## BeZn2S2Se in Imm2, (010) surface, 5.6 Å film
PBEsol results
electron affinity: 3.58 eV

## Ga$_4$TeSe$_3$ in No. 10, atomically thin sheet, layer count 2
PBE+rVV10L results
electron affinity: 4.24 eV

## (001)-oriented KNa$_2$SbS$_4$ surface in No. 121, slab thickness = 11.7 Å
PBEsol results
electron affinity: 3.93 eV

## (001)-oriented alpha-germanium surface, H-terminated 10.0 Å slab
PBEsol results
electron affinity: 3.62 eV

## (11$\bar{2}$0)-oriented K$_4$ZnP$_2$ surface in No. 166, slab thickness = 11.2 Å
r2SCAN results
electron affinity: 1.83 eV

## Ba$_3$CaBi$_4$S$_8$F$_4$, atomically thin sheet
r2SCAN results
remark: doubtful
electron affinity: 4.27 eV

## (111)-oriented K2PtCl6-type rubidium hexachlorotellurate surface, slab thickness = 18.3 Å
PBE results
electron affinity: 3.55 eV

## (0001)-oriented alpha-quartz silica surface, slab thickness = 9.1 Å
PBEsol results
electron affinity: 4.69 eV
experiment: SiO2 (amorphous): electron affinity 0.9 eV (300 K, approximate)

## zinc-blende AlP in F-43m, (110) surface, 7.8 Å film
PBE results
electron affinity: 4.32 eV

## ZrSn$_2$Se$_6$ in No. 12, atomically thin sheet, 1-layer-thick film
PBE+D3(BJ) results
electron affinity: 5.55 eV

## (010)-oriented InGaS$_3$ surface in No. 9, slab thickness = 10.0 Å
rSCAN results
electron affinity: 5.04 eV

## (110)-oriented rock-salt lithium chloride surface, slab thickness = 20.0 Å
PBE+D3(BJ) results
electron affinity: 1.58 eV

## zinc-blende SnC in F-43m, (110) surface, 7.1 Å film, hydrogen-capped
PBEsol results
electron affinity: 2.47 eV

## niobium pentoxide (Nb$_2$O$_5$) in No. 59, (010) facet, slab thickness = 12.9 Å
BLYP results
electron affinity: 4.25 eV
experiment: Nb2O5 (phase not stated): electron affinity 4.25 eV (from conduction band minimum versus vacuum)

## InGaSSe in No. 156, atomically thin sheet, layer count 4
HSE06@PBE results
remark: doubtful
electron affinity: 3.91 eV

## HfZrS2Se2 in Cm, sheet, 2 layers
r2SCAN results
remark: doubtful
electron affinity: 5.13 eV

## hexagonal InGaO3 in P63/mmc, (10-10) surface, 5.7 Å film
PBEsol results
electron affinity: 5.12 eV

## monoclinic chromium(III) chloride, atomically thin sheet, layer count 2
rSCAN results
electron affinity: 4.93 eV

## germanium monosulfide (GeS) in No. 160, (11$\bar{2}$0) facet, slab thickness = 11.3 Å
PBE results
electron affinity: 4.07 eV
experiment: GeS (Pnma): electron affinity 4.11 eV (photoemission ionisation energy minus band gap)

## (110)-oriented 3C-silicon carbide surface in No. 216, H-terminated 12.3 Å slab
PBEsol results
electron affinity: 3.38 eV

## (100)-oriented MgZn$_4$S$_5$ surface in No. 44, slab thickness = 3.8 Å
LDA results
electron affinity: 3.16 eV

## GeSb$_2$Se$_2$Te$_2$, Va$_{Te}^{0}$ (3-fold site) in a sheet, 28-site supercell
r2SCAN results
remark: doubtful
electron affinity: 4.17 eV

## zinc-blende HgSe in F-43m, (110) surface, 13.0 Å film
HSE06 results
electron affinity: 4.80 eV

## zinc telluride (ZnTe) in No. 181, (11$\bar{2}$0) facet, slab thickness = 7.8 Å
HSE06 results
electron affinity: 3.42 eV
experiment: ZnTe (F-43m): electron affinity 3.5 eV (300 K)

## WMo$_2$S$_6$ in No. 8, atomically thin sheet, 1-layer-thick film
HSE06 results
electron affinity: 4.02 eV

## (10$\bar{1}$0)-oriented wurtzite zinc sulfide surface, slab thickness = 6.6 Å
PBE+D3 results
electron affinity: 3.48 eV
experiment: ZnS (phase not stated): electron affinity 3.9 eV (300 K)

## (100)-oriented Sn$_2$SSe surface in No. 31, slab thickness = 6.2 Å
RPBE results
electron affinity: 4.11 eV

## (11$\bar{2}$0)-oriented Ga$_2$PAs surface in No. 156, slab thickness = 5.9 Å
HSE06@PBE results
electron affinity: 4.31 eV

## Hf$_3$S$_5$Se in No. 8, atomically thin sheet, 1-layer-thick film
r2SCAN+D3(BJ) results
electron affinity: 5.01 eV

## MoPBr in P63mc, sheet, 1 layer
PBE+D3(BJ) results
remark: doubtful
electron affinity: 3.14 eV

## Sb$_2$SeTe$_2$ in No. 160, atomically thin sheet, 1-layer-thick film
r2SCAN+D3(BJ) results
remark: doubtful
electron affinity: 4.09 eV

## Al$_3$In$_2$GaTe$_3$Se$_3$, atomically thin sheet
LDA results
remark: doubtful
electron affinity: 3.85 eV